Computed values

With r²SCAN, we obtain for the Ag10Si4O13 (1 1 -1) surface in P-1 a surface formation energy of 0.64 J/m².
Calculations on FeSb2O4 in P42/mbc with r2SCAN+U yield a maximum local moment m_max of 3.47 μB, a magnetization of 0.00 T and an energy by which FM order is favored over the best competing order of -16 meV per magnetic atom. Experimentally, FeSb2O4 (P42/mbc) has an ordered moment of 3.8 μB (for Fe, 4.2 K, neutron powder diffraction).
Calculations on CaReO4 in I41/amd with r²SCAN yield a crystal density of 5.40 g/cm3, an E_compound − E_competing phases of 92 meV atom⁻¹ and a cohesive energy E_c of 5.77 eV/atom.
With r2SCAN+rVV10, we obtain for Sr3RhZn2 in Pnma a heat of formation of -0.29 eV/atom.
Calculations on Cd2ZnSe3 in Cmc21 with HSE yield a theoretical minimum direct band gap of 1.75 eV, a theoretical E_g (with SOC) of 1.62 eV, a crystal density of 5.42 g/cm3 and an E_compound − E_competing phases of 4 meV atom⁻¹. Measurements on Cd2ZnSe3 (alloy, P63mc) find a band gap of 1.99 eV (295 K, photoluminescence).
With the study of adsorption in HSE06+D4 (starting from r2SCAN's structures), we obtain for the MgTi4VC4N2 (10-14) surface in P-3m1 an energy of adsorption of hydrogen from D4-corrected HSE06 of -0.74 eV, an energy of adsorption of chlorine from D4-corrected HSE06 of -0.78 eV and a hydrogen adsorption energy minus chlorine adsorption energy using HSE06 with the D4 dispersion correction of 0.04 eV.
With DFT-LDA, we obtain for TmAu3 in I4/mmm a crystal density of 17.44 g/cm3, an E_compound − E_competing phases of 47 meV atom⁻¹ and a N(E_F) of 0.38 per eV per atom.
Calculations on the NaMgZnAlTe4 (1 1 0) surface in Pc with r²SCAN yield a surface formation energy of 0.24 J/m².
Calculations on the Ru2O5 (1 0 0) surface in C2/c with r²SCAN yield a surface formation energy of 1.10 J/m².
Calculations on BaCa4Si2N6 in C2/c with HSE yield a theoretical minimum direct band gap of 3.37 eV and a theoretical E_g (with SOC) of 3.21 eV.
Calculations on La2BeGeO6 in Fm-3m with r²SCAN yield a heat of formation of -2.96 eV/atom.
With r²SCAN, we obtain for Si5As6O25 in R3 a heat of formation of -1.93 eV/atom.